Within DFT (PBEsol), a (100)-cut slab of indium monobismuthide (InBi) (approx. thickness 12 Å, As instead of the outermost Bi) (remark: doubtful) is found to have an average DOS within approximately ±0.2 eV of the Fermi level of 0.280 states/eV per atom.
Within DFT-LDA, Ga substituting for Si in Co3NiSi8 [Pm-3m] (1 in 16) is found to have an average DOS within approximately ±0.4 eV of the Fermi level of 0.332 states/eV per atom.
A nanosheet of monoclinic molybdenum sulfoselenide (MoSeS) [C2/m, #12] (1-layer slab) was studied in DFT-LDA, where its E$_{vac}$ − E$_{CBM}$ equals 4.3 eV.
Within DFT (r2SCAN), a neutral missing Ti atom (V$_{\mathrm{Ti}}$) in orthorhombic TiZrN [Pmn2$_{1}$, #31] (24 atoms per supercell) is found to have a mean radial shift ⟨Δr⟩ of the defect's first neighbours (negative if inward) of 0.081 angstrom and a greatest distance moved by any host atom of 0.155 angstrom.
a C54 titanium digermanide(1 0 0) slab [Fddd, #70] (11.2 Å thick layer) was studied in SevenNet-0 (machine-learned potential), where its γ$_{surf}$ equals 0.9 J m⁻².
a wurtzite beryllium monoxide(10-10) slab (9.3 Å thick layer) was studied in DFT (PBE) (remark: doubtful: it includes the strain energy of another functional's geometry), where its γ$_{surf}$ equals 1.3 J m⁻².
Within DFT (PBEsol), Sr2HfSnO6 [Pmna] (remark: doubtful) is found to have a hole effective mass m$_{h}$* harmonically averaged over directions of 2.022 m0.
Within PBE+D3(BJ), a sheet of BiSbSeTe2 [R3m] (3 layers) (remark: doubtful) is found to have an E$_{vac}$ − E$_{CBM}$ of 4.6 eV.
HfSSe [P-6m2] was studied in DFT (PBE) (remark: doubtful: the average over energy may be far from the value at the Fermi level itself, and can even change the other way), where its average DOS within approximately ±0.4 eV of the Fermi level equals 0.229 states/eV per atom.
Within rev-vdW-DF2, a nanosheet of orthorhombic ordered W$_{0.5}$Mo$_{0.5}$Te$_{2}$ [Pmn2$_{1}$, #31] (1-layer slab) is found to have a workfunction of 3.7 eV.
a trigonal AlGa$_{2}$PAs$_{2}$(11-20) slab [P3m1, #156] (6.0 Å thick layer) was studied in PBE+D3(BJ) (remark: doubtful: it includes the strain energy of another functional's geometry), where its γ$_{surf}$ equals 1.0 J m⁻².
Within PET-OMat-S (machine-learned potential), rock-salt zinc monoxide [Fm-3m, #225] is found to have a bulk modulus B$_{0}$ of 160 GPa. Experiment gives ZnO (Fm-3m) a bulk modulus of 202.5 GPa (powder, 300 K, high-pressure X-ray diffraction).
rhombohedral ordered Al$_{0.5}$Ga$_{0.5}$F$_{3}$ [R-3, #148] was studied in WC (remark: doubtful: it includes the strain energy of another functional's geometry), where its mixing enthalpy with respect to R-3c GaF$_{3}$ and R-3c AlF$_{3}$ equals 5.413 meV/atom.
a vanadium aluminium carbide MAX phase(11-20) slab [P6$_{3}$/mmc, #194] (4.3 Å thick layer) was studied in SCAN, where its average DOS within approximately ±0.2 eV of the Fermi level equals 0.463 states/eV per atom.
YAl3N4 [I4/mmm] was studied in MACE-MPA-0+D3(BJ) (machine-learned potential), where its atomic volume equals 10 Å³ per atom.
A neutral Si-on-C antisite defect (Si$_{\mathrm{C}}$) in 2H-carborundum [P6$_{3}$mc, #186] (36-atom supercell, C-rich conditions) was studied in PET-OMat-S (machine-learned potential), where its E$_{f}$ equals 4.5 eV.
Within AM05, TeSe2 [P1] (remark: doubtful: it includes the strain energy of another functional's geometry) is found to have an enthalpy of mixing ΔH$_{mix}$ with respect to pure P3121 tellurium and P3121 selenium of -15.64 meV/atom.
cubic PbLi$_{3}$ [Fm-3m, #225] was studied in DFT (PBEsol), where its average DOS within approximately ±0.4 eV of the Fermi level equals 0.308 states/eV per atom.
monoclinic TiSiN$_{2}$O [Cc, #9] was studied in DFT (PBE) (remark: doubtful), where its hole effective mass m$_{h}$* harmonically averaged over directions equals 2.260 m0.
P substituting for Se (site 1 of 2) in Ti2SSe2Te [P-3m1] (25% P) was studied in DFT (r2SCAN) (remark: doubtful), where its average DOS within approximately ±0.4 eV of the Fermi level equals 0.529 states/eV per atom.
Within DFT (PBEsol), a neutral H interstitial (H$_{\mathrm{i}}$) in cubic ordered Cs$_{0.25}$Rb$_{0.75}$H [Pm-3m, #221] (32 atoms per supercell) is found to have a total spin moment m$_{s}$ of the cell of 1 Bohr magnetons and a maximum spin magnetic moment on a single atom of 0.018 Bohr magnetons.
Within WC, α-BiLi is found to have an average electron speed at the Fermi level of 13.76 10⁵ m/s.
a hexagonal diamond elemental tin(0001) slab (15.2-Å-thick slab passivated with hydrogen) was studied in DFT (PBEsol), where its IP equals 4.4 eV.
orthorhombic ordered Sn$_{0.5}$Ge$_{0.5}$O$_{2}$ [Immm, #71] was studied in MACE-MPA-0 (machine-learned potential), where its atomic volume equals 11 Å³ per atom.
A nanosheet of rhombohedral BiSbTe$_{3}$ [R3m, #160] (1-layer slab) was studied in PET-OMAD-S+D3(BJ) (machine-learned potential), where its formation energy from the elements equals 0.0 eV atom⁻¹.
Within DFT (PBEsol), O substituting for N (site 2 of 5) in Ga6N5P [P3m1] (1 in 15) is found to have a substitution energy of -0.7 eV.
A neutral Sb interstitial in In2Al3As4Sb [Cm] (30-atom cell, from the pure elements) was studied in PBE+D4 (remark: doubtful: it includes the strain energy of another functional's geometry), where its E$_{f}$ equals 3.1 eV.
tetragonal hafnium(IV) silicate (HfSiO$_{4}$) [I4$_{1}$/amd, #141] was studied in HSE06@PBE, where its calculated band gap equals 7.3 eV. Experiment gives HfSiO4 (amorphous) a band gap of 6.0 eV.
Within DFT (r2SCAN), orthorhombic Ni$_{2}$RuSi$_{6}$ [Immm, #71] is found to have an average DOS within approximately ±0.2 eV of the Fermi level of 0.237 states/eV per atom.
orthorhombic MoWGeSi$_{3}$ [Amm2, #38] was studied in SevenNet-l3i5 (machine-learned potential) (remark: without LO-TO splitting), where its highest-frequency Γ mode without LO–TO splitting equals 455 1/cm.
Within RPBE, monoclinic NbTaAlScO$_{8}$ [Cm, #8] (remark: doubtful: it includes the strain energy of another functional's geometry) is found to have a mixing enthalpy with respect to Cm Al$_{2}$TaNbO$_{8}$ and Cm Sc$_{2}$TaNbO$_{8}$ of 27.83 meV/atom.
TiGeSi [Imm2] was studied in r²SCAN+rVV10, where its average DOS within approximately ±0.4 eV of the Fermi level equals 0.490 states/eV per atom.